First-principles data

Ba2 Ga1 Pd4 Sn1 [P3̄m1] by r2SCAN+rVV10 → energy of formation -0.69 eV per atom
Sc4Hf3O12 [R3] by r2SCAN → energy of formation -3.82 eV per atom
RbTlO [C2/m] by PBE → energy of formation -0.93 eV per atom
LaMn [Pm-3m] by r2SCAN → energy of formation 0.06 eV per atom
Cr1 Fe1 Te1 [F4̄3m] by PBEsol → energy of formation 0.14 eV per atom
KAuTl4Se2 [I4/mcm] by r2SCAN+rVV10 → energy of formation -0.44 eV per atom
K2NpF8 [I4/mmm] by r2SCAN → energy of formation -3.21 eV per atom
La2 N2 O2 Ti1 [I4/mmm] by r2SCANh → energy of formation -2.65 eV per atom
Ba1 Co1 Fe1 Na1 O4 [Pc] by r2SCAN → energy of formation -1.85 eV per atom
Mg(OH)2 [C2] by r2SCAN+rVV10 → energy of formation -1.86 eV per atom [observed: Mg(OH)2 (P-3m1): formation enthalpy = -924.8 kJ/mol (298.15 K, assessed experimental reference value)]
Cu1 Li2 O4 [P2/m] by PBE → energy of formation -1.00 eV per atom
Y2ZrO5 [C2/c] by r2SCAN → energy of formation -3.77 eV per atom